Simulation summary

* RaEuCl$_{4}$ in P4/mmm: r2SCAN+rVV10 shifted to the HSE06 gap ordinary index n$_{o}$ at 589 nm (E ⊥ c) 1.71, refractive index n$_{c}$ at 589 nm 1.72
* KYMgCl$_{6}$ in P$\bar{3}$1c: r2SCAN+rVV10 shifted to the HSE06 gap ordinary index n$_{o}$ at 589 nm (E ⊥ c) 1.68, refractive index n$_{c}$ at 589 nm 1.66
* C$_{5}$H$_{18}$N$_{2}$O$_{21}$Se$_{6}$V$_{3}$ in P1: r2SCAN+U+rVV10 shifted to the HSE06 gap refractive index for 589 nm light polarised at an angle of 47° to the a-axis 1.77, refractive index n at 44° from [010] (λ = 589 nm) 1.82, refractive index (589 nm, 45° from c) 1.84
* RbSnF$_{3}$ in Pmmn: r2SCAN+rVV10 shifted to the HSE06 gap refractive index at 589 nm for light polarized along a 1.71, refractive index at 589 nm for light polarized along b 1.72, refractive index n$_{c}$ at 589 nm 1.61
* In2NpO6 in P42/mnm: r2SCAN shifted to the HSE06 gap ordinary index n$_{o}$ at 589 nm (E ⊥ c) 2.15, refractive index n$_{c}$ at 589 nm 2.25
* KAgHgSe2 in C2/m: r2SCAN+rVV10 shifted to the HSE06 gap refractive index (589 nm, 26° from c) 2.43, refractive index for 589 nm light polarised at an angle of 36° to the a-axis 2.96, refractive index at 589 nm for light polarized along b 3.15
* CsGd$_{2}$CuS$_{4}$ in Cmcm: r2SCAN+rVV10 shifted to the HSE06 gap refractive index at 589 nm for light polarized along a 2.61, refractive index at 589 nm for light polarized along b 2.49, refractive index n$_{c}$ at 589 nm 2.69
* CsCeGeS$_{4}$ in P2$_{1}$/m: r2SCAN+rVV10 shifted to the HSE06 gap refractive index (589 nm, 32° from c) 2.04, refractive index at 589 nm for light polarized along b 2.07, refractive index for 589 nm light polarised at an angle of 13° to the a-axis 2.11
* LaBi2O4I in P4/mmm: r2SCAN shifted to the HSE06 gap with spin–orbit coupling ordinary index n$_{o}$ at 589 nm (E ⊥ c) 2.91, refractive index n$_{c}$ at 589 nm 2.57
* C$_{16}$H$_{15}$NOS in P1: r2SCAN+rVV10 shifted to the HSE06 gap refractive index (589 nm, 63° from c) 1.61, refractive index n at 22° from [010] (λ = 589 nm) 2.00, refractive index (589 nm, 40° from c) 2.25
* FrBr$_{2}$ in I4/mmm: r2SCAN+rVV10 shifted to the HSE06 gap ordinary index n$_{o}$ at 589 nm (E ⊥ c) 1.68, refractive index n$_{c}$ at 589 nm 3.71
* LiAgSn$_{2}$Br$_{6}$ in R3: r2SCAN+rVV10 shifted to the HSE06 gap ordinary index n$_{o}$ at 589 nm (E ⊥ c) 2.33, refractive index n$_{c}$ at 589 nm 2.28
* LaTaO4 in P21/c: r2SCAN shifted to the HSE06 gap refractive index (589 nm, 35° from c) 2.09, refractive index at 589 nm for light polarized along b 2.13, refractive index for 589 nm light polarised at an angle of 50° to the a-axis 2.21
* Y$_{7}$Ta$_{3}$O$_{18}$ in P$\bar{1}$: r2SCAN shifted to the HSE06 gap refractive index (589 nm, 8° from c) 2.04, refractive index n at 8° from [010] (λ = 589 nm) 2.08, n (λ = 589 nm, E nearly ⊥ bc) 2.09
* Ba$_{2}$CdGe$_{2}$O$_{7}$ in P$\bar{4}$2$_{1}$m: r2SCAN shifted to the HSE06 gap ordinary index n$_{o}$ at 589 nm (E ⊥ c) 1.76, refractive index n$_{c}$ at 589 nm 1.79
* Rb2PbHg2Se4 in C2/m: r2SCAN+rVV10 shifted to the HSE06 gap refractive index for 589 nm light polarised at an angle of 29° to the a-axis 3.05, refractive index (589 nm, 48° from c) 3.14, refractive index at 589 nm for light polarized along b 3.40
* Ba$_{8}$Sb$_{5}$Cl in I$\bar{4}$: r2SCAN+rVV10 shifted to the HSE06 gap ordinary index n$_{o}$ at 589 nm (E ⊥ c) 4.49, refractive index n$_{c}$ at 589 nm 4.29
* LiCoP$_{2}$O$_{7}$ in P1: r2SCAN+U shifted to the HSE06 gap refractive index for 589 nm light polarised at an angle of 49° to the a-axis 1.88, refractive index n at 31° from [010] (λ = 589 nm) 1.92, refractive index for 589 nm light polarised at an angle of 43° to the a-axis 2.01
* K$_{3}$TbDy$_{2}$O$_{6}$ in C2/m: r2SCAN shifted to the HSE06 gap n(589 nm, E ⊥ ab) 1.78, refractive index at 589 nm for light polarized along a 1.86, refractive index at 589 nm for light polarized along b 1.86
* VSb$_{3}$(PO$_{4}$)$_{6}$ in R3: r2SCAN+U shifted to the HSE06 gap ordinary index n$_{o}$ at 589 nm (E ⊥ c) 1.68, refractive index n$_{c}$ at 589 nm 1.67
* C$_{16}$H$_{8}$Cl$_{2}$Cu$_{2}$N$_{4}$O$_{2}$ in P$\bar{1}$: r2SCAN+rVV10 shifted to the HSE06 gap refractive index (589 nm, 5° from c) 0.93, refractive index for 589 nm light polarised at an angle of 19° to the a-axis 1.73, refractive index n at 18° from [010] (λ = 589 nm) 2.51
* Cr$_{2}$S$_{2}$IBr in Pmm2: r2SCAN+rVV10 shifted to the HSE06 gap refractive index at 589 nm for light polarized along a 3.10, refractive index at 589 nm for light polarized along b 3.54, refractive index n$_{c}$ at 589 nm 2.80
* C10H11BrO2 in P21: r2SCAN+rVV10 shifted to the HSE06 gap refractive index at 589 nm for light polarized along b 1.65, refractive index for 589 nm light polarised at an angle of 24° to the a-axis 1.74, refractive index (589 nm, 27° from c) 1.93
* Tl$_{2}$BiInBr$_{6}$ in R3: r2SCAN+rVV10 shifted to the HSE06 gap ordinary index n$_{o}$ at 589 nm (E ⊥ c) 2.56, refractive index n$_{c}$ at 589 nm 2.48
* Ge$_{2}$Se$_{3}$S in Cm: r2SCAN+rVV10 shifted to the HSE06 gap refractive index (589 nm, 48° from c) 2.37, refractive index for 589 nm light polarised at an angle of 13° to the a-axis 2.49, refractive index at 589 nm for light polarized along b 2.76
* CsHgTaCl$_{6}$ in P312: r2SCAN+rVV10 shifted to the HSE06 gap ordinary index n$_{o}$ at 589 nm (E ⊥ c) 2.94, refractive index n$_{c}$ at 589 nm 1.92
* SrCa2PbSe4 in P2/m: r2SCAN shifted to the HSE06 gap with spin–orbit coupling refractive index for 589 nm light polarised at an angle of 9° to the a-axis 2.78, refractive index at 589 nm for light polarized along b 2.84, refractive index n for 589 nm light polarised almost normal to the a–b plane 2.85
* C$_{4}$H$_{16}$Cl$_{4}$CuN$_{2}$O$_{2}$ in C2/c: r2SCAN+rVV10 shifted to the HSE06 gap refractive index at 589 nm for light polarized along b 1.63, refractive index (589 nm, 6° from c) 1.67, n (λ = 589 nm, E nearly ⊥ bc) 1.70
* PbHf(AsO$_{4}$)$_{2}$ in C2/m: r2SCAN shifted to the HSE06 gap with spin–orbit coupling refractive index at 589 nm for light polarized along b 1.86, refractive index for 589 nm light polarised at an angle of 13° to the a-axis 1.91, refractive index (589 nm, 12° from c) 1.94
* BaAlRuO6 in P312: r2SCAN shifted to the HSE06 gap ordinary index n$_{o}$ at 589 nm (E ⊥ c) 2.68, refractive index n$_{c}$ at 589 nm 2.77
* bismuth ferrite in R3m: r2SCAN+U shifted to the HSE06 gap ordinary index n$_{o}$ at 589 nm (E ⊥ c) 2.48, refractive index n$_{c}$ at 589 nm 2.41; vs observed: BiFeO3 (R3c): refractive index 2.6 (film, at 635 nm, approximate, on quartz, grown at 700 °C, transmission); BiFeO3 (rhombohedral 3m perovskite, R3c): refractive index 2.836 (film, 47 nm, at 800 nm, in the basal plane, spectroscopic ellipsometry)
* β-copper pyrophosphate in C2/m: r2SCAN shifted to the HSE06 gap refractive index for 589 nm light polarised at an angle of 27° to the a-axis 1.65, refractive index (589 nm, 47° from c) 1.83, refractive index at 589 nm for light polarized along b 1.87